First-principles data

monoclinic FeRuCo2Ni2 (space group #6) (+2% uniaxial strain along [010]) was studied in DFT (PBE), where its cell volume per atom equals 11.7 A^3/atom.

orthorhombic AlSb (space group #71) was studied in DFT (PBE), where its DOS within ~0.4 eV of E_F equals 0.352 states/eV per atom and its maximum phonon frequency at Γ (simulation cell) equals 229.9 cm-1.

monoclinic Li5TaO5 (space group #12) (+1.6% uniaxial strain along [100]) was studied in optB88-vdW (remark: doubtful), where its electron effective mass equals 1.00 m0.

Within DFT (PBEsol), hexagonal HfSi2 (space group #191) is found to have a formation enthalpy of -0.24 eV per atom.

trigonal Cs2PtC2 (space group #164) was studied in DFT (PBE), where its electron effective mass equals 0.35 m0.

Within DFT-LDA, Cu6SbAsSe8 (space group Amm2) is found to have a DOS within ~0.4 eV of E_F of 0.388 states/eV per atom.

monoclinic Li2Zn2GaSb (space group #6) (-3.6% biaxial strain in the (001) plane, other dimensions held) was studied in DFT (PBE), where its calculated band gap equals 0.00 eV.

Within DFT (PBE), tetragonal SiNi6Al (space group #123) is found to have a DOS within ~0.2 eV of E_F of 0.837 states/eV per atom, a degree of spin polarisation around E_F of -35.61 % and a largest local spin magnetic moment μ_spin of 0.156 μB.

Within revPBE, cubic NbNiSi (space group #216) is found to have a formation enthalpy of -0.38 eV per atom.

RuO2 (space group P42/mnm) was studied in DFT (PBE), where its DOS within ~0.2 eV of E_F equals 0.585 states/eV per atom.

rhombohedral GaAlO3 (space group #155) (R32 order with 75% unlike pairs) was studied in HSE06@PBE, where its calculated band gap equals 5.85 eV. As measured, GaAlO3 (alloy, R-3c) has a band gap of 6.45 eV (film, XPS energy-loss onset).

defect chalcopyrite CdGa2S4 was studied in PET-OMAD-S (machine-learned potential), where its bulk modulus B equals 40 GPa.

Sr2AlNbO6 (space group P4/mmm) was studied in mBJ (remark: doubtful), where its electron effective mass equals 0.51 m0.

trigonal Cs2AgCrCl6 (space group #164) (+1% uniaxial strain along [11-20]) was studied in DFT-LDA, where its calculated band gap equals 1.20 eV.

Ga5P3As2 (space group I-4m2) was studied in DFT (PBE), where its formation enthalpy equals -0.38 eV per atom.

Within HSE06@PBE, YIn2GaN4 (space group Cm) is found to have a calculated min. direct gap of 1.391 eV.